First-principles data

* wurtzite beryllium oxide, +1.8% shear strain between [11-20] and [0001]: DD-RSH-CAM calculated smallest valence-to-conduction band gap at the same k-point 11.66 eV [measured: unstrained BeO (wurtzite, P63mc): band gap 10.6 eV]
* TaNb6VSe4 [I4mm, No. 107]: rVV10 density of electronic states g(E) within roughly 0.4 eV on either side of the Fermi level 0.643 states/eV per atom, GH 41.11 GPa, Young's modulus (Voigt–Reuss–Hill average) 104.4 GPa, maximum zone-centre phonon frequency ω_max of the modelled cell 263.3 cm^-1, ΔH_mix relative to TaNb3Se2 (P4mm) and Nb3VSe2 (P4mm) 8.234 meV atom⁻¹, νH 0.270
* stannite CZTS: LDA (remark: without LO-TO splitting) highest phonon wavenumber at q = 0 (without LO–TO splitting) 351 cm^-1 [measured: Cu2ZnSnS4 (I-4): highest zone-centre phonon 352 cm⁻¹ (single crystal, polarised Raman scattering)]
* elpasolite Cs2KCuF6: SCAN largest local magnetic moment (spin contribution) 1.200 μ_B
* Ti3Ni3In2Ga [Amm2, No. 38]: r2SCAN ρ 7.552 g/cm^3, mean nearest-neighbour distance 2.512 angstrom, a-axis length 3.205 angstrom, lattice constant b 12.12 angstrom, length of lattice vector c 7.005 angstrom, average bond length from Ga to its 4 closest atoms 2.424 angstrom
* CsKPdCl4 [Pmmm], +1.5% biaxial strain in the (001) plane: r2SCAN a-axis length 4.366 angstrom, lattice constant b 7.148 angstrom, length of lattice vector c 7.654 angstrom, ρ 2.921 g/cm^3, mean nearest-neighbour distance 2.637 angstrom, d_min(Pd–first shell) 2.323 angstrom
* TaNbAg [P4/nmm, No. 129]: PET-MAD-S 1.6 (machine-learned potential) C44 49.73 GPa, νH 0.376, polycrystalline P-wave velocity 3.904 km s⁻¹, transverse elastic wave velocity in the polycrystal 1.739 km s⁻¹, Debye temperature from elastic constants 224.0 K
* AlVPd2 [P4/mmm]: mBEEF E_f -0.64 eV per atom
* PoAlGaTe4 [I-4, No. 82]: r²SCAN+D4 minimum optical phonon frequency ω_min at the Γ point (imaginary modes negative) 65.92 cm^-1, mean high-frequency relative permittivity 11.01, n_avg (long-wavelength limit, mean over directions) 3.317
* Mg2HgI4 [R-3m, No. 166]: r2SCAN CBM effective mass 0.45 m0
* ordered Zr0.5Ti1.5Ge [I4mm, No. 107]: r²SCAN+SOC density of electronic states g(E) within roughly 0.2 eV on either side of the Fermi level 0.954 states/eV per atom
* CsBe4P2As [P4/mmm, No. 123]: B3LYP calculated smallest valence-to-conduction band gap at the same k-point 2.286 eV
* BaCa2P2 [P-3m1, No. 164]: SCAN average volume per atom 30.9 Å³ per atom
* ordered YSb0.75As0.25 [Pm-3m, No. 221]: PET-OMAD-S (machine-learned potential) E_f -1.27 eV per atom
* KBiIn2I5Cl [P1, No. 1]: HSE06 ρ 4.103 g/cm^3, mean nearest-neighbour distance 3.068 angstrom, a-axis length 8.458 angstrom, lattice constant b 8.694 angstrom, length of lattice vector c 8.578 angstrom, average distance from the Bi site to its first coordination shell 2.747 angstrom
* ordered Cd0.5Hg0.5Se [R3m, No. 160]: LDA (remark: without LO-TO splitting) highest phonon wavenumber at q = 0 (without LO–TO splitting) 194 cm^-1
* In2AlNP2 [I-4m2]: HSE06 C13 74.65 GPa, C33 130.6 GPa, C44 58.40 GPa, νH 0.292, empirically predicted hardness HV 6.916 GPa, polycrystalline P-wave velocity 5.847 km s⁻¹
* BeMg3S4 [Cm, No. 8]: SevenNet-l3i5 (machine-learned potential) E_f -1.28 eV per atom
* YAgP [P-6m2, No. 187]: HSE06 E_f -0.83 eV per atom
* SrLa2Se4 [Fd-3m, No. 227]: PBEsol static dielectric constant 13.0
* Ca2SnF8 [C2/m, No. 12]: LDA E_f -3.52 eV per atom
* Zn3SnS2Se2 [Cmmm]: PET-MAD-S 1.6 (machine-learned potential) (remark: without LO-TO splitting) highest phonon wavenumber at q = 0 (without LO–TO splitting) 255 cm^-1
* CaAgSeBr [R-3m, No. 166]: SevenNet-0+D3(BJ) (machine-learned potential) GH 12.89 GPa, Young's modulus (Voigt–Reuss–Hill average) 33.86 GPa, C11 56.28 GPa, C12 28.97 GPa, C13 21.59 GPa, C33 31.93 GPa
* ScMg3AlO6 [R3m, No. 160]: PBEsol average volume per atom 11.2 Å³ per atom
* ordered Si0.5Ge0.5 [Fmmm, No. 69], -0.5% biaxial strain in the (001) plane: HSE06 calculated bandgap 0.47 eV [measured: Si0.5Ge0.5 (alloy, amorphous): optical gap 1.43 eV (film, hydrogenated a-Si,Ge:H, about 50 at.% Ge, magnetron sputtered, Tauc plot)]
* MgScNO [P4/mmm], +1.2% uniaxial strain along [001]: r2SCAN average strain perpendicular to the loading direction -0.269 %
* BaSrGaGe [Amm2, No. 38]: HSE12s minimum optical phonon frequency ω_min at the Γ point (imaginary modes negative) 78.71 cm^-1
* GaAlNAs [P-4m2]: HSE06 (remark: without LO-TO splitting) highest phonon wavenumber at q = 0 (without LO–TO splitting) 576 cm^-1
* BaTeSe2 [P4mm, No. 99], +2% biaxial strain in the (001) plane: HSE06 calculated bandgap 0.00 eV
* Mg5CdZn4Sn2 [I4/mmm]: PBEsol density of electronic states g(E) within roughly 0.4 eV on either side of the Fermi level 0.341 states/eV per atom
* ScAg3As2O8 [C2/m, No. 12], +3% uniaxial strain along [010], other dimensions held: HSE06 calculated bandgap 2.67 eV
* LaYTl2Te4 [P2/m, No. 10]: PBEsol bulk elastic modulus 34 GPa